Simulation summary

DFT (PBEsol) predicts that CaMnB4C4 (P4/m) has a net magnetic moment μ of 0.44 μ_B/atom.

r2SCAN+rVV10 gives W3Mo2CrN6 (C2/m) (+2.4% biaxial strain in the (001) plane, other dimensions held) a net magnetic moment μ of 0.21 μ_B/atom.

Measurements on unstrained NaFeO2 (R-3m) find a saturation moment per atom of 1.25 μB (in a saturating field, pulsed-field magnetization to 25 T). PBEsol+U predicts that sodium ferrite (NaFeO2) (C2/m) (+2% biaxial strain in the (001) plane) has a net magnetic moment μ of 0.00 μ_B/atom.

DFT (LDA) predicts that MnFePdNi5 (P4/mmm) (-0.75% biaxial strain in the (001) plane) has a net magnetic moment μ of 1.14 μ_B/atom.

DFT (LDA) gives VNbO4 (P-4m2) (on the lattice of ScNbO4) a net magnetic moment μ of 0.33 μ_B/atom.

PW91 gives BiFe2SbO6 (Cm) (+2% biaxial strain in the (100) plane, other dimensions held) a net magnetic moment μ of 1.00 μ_B/atom.

BLYP gives TiCr2Ge6 (C222) (-4.5% biaxial strain in the (001) plane) a net magnetic moment μ of 0.22 μ_B/atom.

Experimentally, unstrained Fe (Im-3m) has a saturation moment per atom of 2.2 μB (bulk). revPBE predicts that α-iron (+4.5% biaxial strain in the (111) plane) has a net magnetic moment μ of 2.23 μ_B/atom.

HSEsol predicts that a freestanding sheet of titanium trifluoride (TiF3) (-2% biaxial strain in its plane) has a net magnetic moment μ of 0.25 μ_B/atom.

AM05 gives TaMnP (P4/nmm) (on the lattice of VMnP) a net magnetic moment μ of 0.26 μ_B/atom.

DFT (PBE) gives pyrochlore gadolinium stannate (-1.5% biaxial strain in the (001) plane) a net magnetic moment μ of 1.27 μ_B/atom.

hybrid DFT (HSE06) gives Cr2OTeI2 (Pmm2) a net magnetic moment μ of 1.04 μ_B/atom.

DFT (PBE) predicts that BiTiAl2O6 (R3) has a net magnetic moment μ of 0.10 μ_B/atom.

PBEsol+U gives a freestanding sheet of CoCrCl6 (+4% uniaxial strain along a shortest lattice vector) (remark: doubtful: the run may have ended in a false, metastable or unconverged electronic or spin state) a net magnetic moment μ of 0.62 μ_B/atom.

LAK predicts that CuGe2HfO5 (P3m1) has a net magnetic moment μ of 0.01 μ_B/atom.

DFT (r2SCAN) predicts that Na3SbFe2O6 (C2/m) has a net magnetic moment μ of 0.00 μ_B/atom.

DFT (r2SCAN) predicts that Ru5Co (P-3m1) has a net magnetic moment μ of 0.27 μ_B/atom.

DFT (r2SCAN) gives Ba3Rh2MnO9 (P6_3/mmc) a net magnetic moment μ of 0.00 μ_B/atom.

DFT (PBEsol) predicts that W3MoCrN5 (P3m1) (+1% uniaxial strain along [0001], other dimensions held) (remark: doubtful) has a net magnetic moment μ of 0.07 μ_B/atom.

hybrid DFT (HSE06) predicts that MnCuV2O7 (C2) has a net magnetic moment μ of 0.36 μ_B/atom.

DFT (PBE) predicts that rhombohedral chromium(III) selenide (+2.4% biaxial strain in the (0001) plane) has a net magnetic moment μ of 1.20 μ_B/atom.

When unstrained LaCo5 (CaCu5 type, P6/mmm) is measured, the saturation moment per atom is 1.18 μB (4.2 K). DFT (PBE) gives CaCu5-type LaCo5 (+0.75% biaxial strain in the (0001) plane) a net magnetic moment μ of 1.15 μ_B/atom.

DFT (PBEsol) gives Mo4FeS8 (F-43m) a net magnetic moment μ of 0.24 μ_B/atom.

DFT (LDA) gives NaLaVO4 (I4mm) a net magnetic moment μ of 0.11 μ_B/atom.